First-principles data

## Mg₂LiY [P4/mmm], 4/4 SL
MACE-MPA-0 (machine-learned potential) results
formation energy: -0.1 eV/atom

## NbIr₃ [P6₃/mmc]
LAK results
remark: doubtful: it includes the strain energy of another functional's geometry
formation energy: -0.7 eV/atom

## Ti₃Ag₃Pt₂ [R3̄m], 1/1 SL
PET-MAD-S 1.6 (machine-learned potential) results
volume: 16 Å³/atom

## CrB-type VB
PBEsol results
formation energy: -0.9 eV/atom
lab value: formation enthalpy -138.49 kJ/mol (298 K)

## HfZrB [P2/c], 2/2 SL
MACE-MPA-0 (machine-learned potential) results
volume: 17 Å³/atom

## Fe₃Co₃Pt₂ [P2₁/m], 2/2 SL
PBEsol results
mean distance from Co to its 12 nearest neighbours: 2.557 Å
mean distance from Fe to its 12 nearest neighbours: 2.579 Å

## Th₂SnPbS₆ [P1̄], 2/2 SL
PBEsol results
volume: 24 Å³/atom

## Mg₂Ag₂AsP [P4/nmm], 2/2 SL
LDA results
theoretical band gap: 0.0 eV

## MoTe2F [R-3m]
BLYP results
remark: doubtful: the cell's symmetry or starting geometry may have kept it from a lower structure
density of states within about 0.4 eV of the Fermi level: 0.568 states/eV per atom

## La₂CoPdGe₄Si₂ [P4mm], 1/1 SL
HSE06 results
remark: doubtful: it includes the strain energy of another functional's geometry
formation energy: -0.6 eV/atom

## Hf2ZnN [Cmcm]
r2SCAN+SOC results
density of states within about 0.4 eV of the Fermi level: 0.364 states/eV per atom

## CrB-type YGe [Cmcm]
r2SCAN+D3(BJ) results
remark: doubtful: it includes the strain energy of another functional's geometry
formation energy: -1.0 eV/atom

## NbS2 [R-3m]
r2SCAN results
theoretical band gap: 0.0 eV
lab value: NbS2 (phase not stated): band gap 0 eV (a metal, no gap)

## Mg2Zn2SSe3 [Cm]
PBEsol results
hole mass (harmonic mean over directions): 0.345 m_e

## Nb4Co6SiGe [P-6m2], 2 + 2 superlattice
PBEsol results
density of states within about 0.4 eV of the Fermi level: 1.149 states/eV per atom

## CrW3 [Immm]
AM05 results
density of states within about 0.4 eV of the Fermi level: 0.607 states/eV per atom

## ZnGa₂S₄ [P4̄2m]
HLE17 results
remark: doubtful
hole mass (harmonic mean over directions): 0.714 m_e

## InGaAs₂ [P3m1], 2/2 SL
PBEsol results
elastic Debye temperature: 266.5 K

## W4RuRhAg2 [P4/mmm], 1 + 1 superlattice
r2SCAN results
density: 15.60 g/cm³
mean distance to the nearest neighbour: 2.723 Å
lattice constant a: 5.492 Å
lattice constant c: 4.077 Å
mean distance from Ru to its 12 nearest neighbours: 2.778 Å
mean distance from Rh to its 12 nearest neighbours: 2.807 Å

## HfPtCo₄ [F4̄3m]
PBEsol results
density: 13.54 g/cm³
mean distance to the nearest neighbour: 2.486 Å
lattice constant a: 6.687 Å
mean distance from Co to its 6 nearest neighbours: 2.364 Å

## CuPtAl₃ [P2/m], 1/1 SL
r2SCAN results
volume: 15 Å³/atom

## TaCoPtAl [Pmma]
MACE-MPA-0 (machine-learned potential) results
bulk modulus: 216 GPa

## Nb2Ir3Ru3 [P-3m1], 2 + 2 superlattice
PBEsol results
bulk modulus: 318 GPa

## ZnGa₂Se₂S₂ [Cmm2], 1/1 SL
HSE06 results
mean distance from S to its 3 nearest neighbours: 2.327 Å

## BaSrPb₄ [P2/m], 1/1 SL
PBEsol results
bulk modulus: 34 GPa

## Na₂NiCuAs₂ [P6̄m2]
PBEsol results
density of states within about 0.4 eV of the Fermi level: 0.594 states/eV per atom
shear modulus (Hill average): 22.77 GPa
Young's modulus (Hill average): 59.16 GPa
elastic constant C11: 139.1 GPa
elastic constant C12: 84.96 GPa
elastic constant C13: 17.63 GPa

## Cr₄CoRh [Pmma], 2/2 SL
r2SCAN results
remark: doubtful: the cells may be in different spin or electronic states, so their differences needn't come from the stated change
density of states within about 0.4 eV of the Fermi level: 0.802 states/eV per atom

## Pd₂In₃Ga [Pn3̄m]
PBEsol results
theoretical band gap: 0.0 eV

## AlAs [P4₂/mnm]
HSE06 results
theoretical band gap: 2.1 eV
lab value: AlAs (F-43m): band gap 2.16 eV

## WNbSe₂S₂ [P6̄m2], 2/2 SL
rev-vdW-DF2 results
formation energy: -0.9 eV/atom

## Co2PtNi3 [Amm2]
TM results
remark: doubtful: it includes the strain energy of another functional's geometry
formation energy: 0.0 eV/atom

## La₂Au₂AlInGa₄ [Pmm2], 2/2 SL
r2SCAN results
volume: 21 Å³/atom